Compound  Symmetry  Case  Theory  Result  expt.
orthorhombic TiMoOBr₇  Fmm2  -  DFT (PBE)  highest magnetic moment on any atom 1.23 μ_B; μ_0M 0.02 T; ferromagnetic stabilization energy relative to the lowest competing magnetic order 0.0 meV per magnetic atom  -
cubic K₃YCl₆  Fm3̄m  -  r2SCAN0  formation enthalpy -2.40 eV per atom  -
tetragonal IrVO₄  I4₁md  -  r2SCAN+rVV10  total magnetic moment per atom 0.00 Bohr magnetons per atom  -
orthorhombic Na₄P₂S₇  Fmm2  -  G0W0 from r2SCAN, before the exciton  computed QP gap E_g (G₀W₀, no e–h interaction) 4.41 eV  -
hexagonal NbW₂B₆  P6/mmm  -  r2SCAN meta-GGA  formation enthalpy -0.29 eV per atom  -
rhombohedral NaCuNb₂S₄  R3̄m  -  r2SCAN meta-GGA  volume 17.9 Å³ per atom  -
cubic ordered Hf₀.₇₅Ti₀.₂₅O₂  P4̄3m  -  r2SCANh  computed bandgap 4.89 eV  -
cubic GeBr₄ (germanium tetrabromide)  I4̄3m  -  rev-vdW-DF2  formation enthalpy -0.53 eV per atom  -
cubic ordered W₀.₅Mo₀.₅  Fd3̄m  -  r2SCAN meta-GGA  volume 15.8 Å³ per atom  -
tetragonal CrF₄ (chromium tetrafluoride)  I4₁md  -  r2SCAN meta-GGA  volume 11.9 Å³ per atom  CrF4 (C2/c): volume = 12.42 Å³/atom (diffraction)
tetragonal SrOs₂Si₂  I4/mmm  treated as non-magnetic  r2SCAN meta-GGA  compression modulus 99 GPa  -
orthorhombic LuSBr  Cmcm  -  r2SCANh  computed smallest direct gap 4.01 eV; density ρ 4.91 g cm⁻³; decomposition energy (negative if stable) 6 meV/atom  LuSBr (FeOCl type, Pmmn): density = 5.67 g/cm³ (X-ray density)
Y2Ni3Si5  Ibam  -  r2SCAN meta-GGA  density ρ 5.52 g cm⁻³; decomposition energy (negative if stable) -13 meV/atom; cohesive energy 5.36 eV per atom; DOS at the Fermi level 0.25 per eV per atom  -
monoclinic Ca₂CuUO₆  P2/m  -  r2SCAN+U  total magnetic moment per atom 0.00 Bohr magnetons per atom  -
cotunnite-type stannous chloride  Pnma  -  r2SCAN+rVV10  density ρ 4.01 g cm⁻³; decomposition energy (negative if stable) -232 meV/atom; cohesive energy 3.25 eV per atom  density = 3.95 g/cm³ (given as specific gravity), cohesive energy = 3.13 eV per atom (heats of formation)
rhombohedral CaHfO₃ (calcium hafnate)  R3c  -  r2SCAN meta-GGA  formation enthalpy -3.64 eV per atom  CaHfO3 (Pnma): formation enthalpy = -433 kcal/mol (298 K)
orthorhombic BaPtTe₂  Cmcm  -  HSE06 hybrid DFT  computed smallest direct gap 0.81 eV; density ρ 7.05 g cm⁻³; decomposition energy (negative if stable) 122 meV/atom  -
PtPoI8  C2  -  HSE06 hybrid DFT  computed bandgap 1.46 eV  -
orthorhombic CoSiP  Pmn2₁  -  r2SCAN meta-GGA  total magnetic moment per atom 0.05 Bohr magnetons per atom  -
rhombohedral YFeCo₂  R3̄m  -  DFT (PBE)  volume 14.9 Å³ per atom  -
VFe2Co  Fm-3m  -  DFT (PBE)  volume 11.7 Å³ per atom  -
CaBiF7  P21  -  r2SCAN meta-GGA  density ρ 4.45 g cm⁻³; decomposition energy (negative if stable) -32 meV/atom; cohesive energy 3.91 eV per atom  -
hexagonal U₂O₅ (diuranium pentoxide)  P6₃/mmc  -  r2SCAN meta-GGA  formation enthalpy -3.42 eV per atom  -
monoclinic iron(III) niobate  P2/c  -  r2SCAN+U  density ρ 5.39 g cm⁻³; decomposition energy (negative if stable) -18 meV/atom  -
tetragonal Li₁₂Cu₅Al₃  P4/mmm  treated as non-magnetic  DFT (PBE)  density ρ 2.46 g cm⁻³; cohesive energy 2.46 eV per atom; DOS at the Fermi level 0.40 per eV per atom  -
Ruddlesden-Popper Sr₂HfO₄  -  -  DD-RSH-CAM with spin-orbit coupling  computed lowest direct band-to-band transition energy minus band gap in DD-RSH-CAM 0.21 eV  -
orthorhombic V₄IrPtB₄  Pmmm  -  r2SCAN meta-GGA  formation enthalpy -0.73 eV per atom  -
orthorhombic NiB (nickel monoboride)  Cmcm  -  r2SCAN+rVV10  volume 7.8 Å³ per atom  volume = 8.02 Å³/atom (diffraction)
hexagonal Mn₄Bi₃Sb  P6̄m2  -  r2SCAN with spin-orbit coupling in second variation  orbital magnetic moment of the most magnetic atom (r2SCAN) 0.048 μ_B  -
double perovskite Sr₂CrOsO₆  Fm3̄m  -  r2SCAN+rVV10  density ρ 7.25 g cm⁻³; decomposition energy (negative if stable) -88 meV/atom; cohesive energy 5.82 eV per atom  -
FeCl3  P-1  -  r2SCAN+rVV10  formation enthalpy -1.11 eV per atom  FeCl3 (trigonal, R-3): formation enthalpy = -397 kJ/mol
Sc3OsAl3Si2  P-62m  -  r2SCAN meta-GGA  total magnetic moment per atom 0.00 Bohr magnetons per atom  -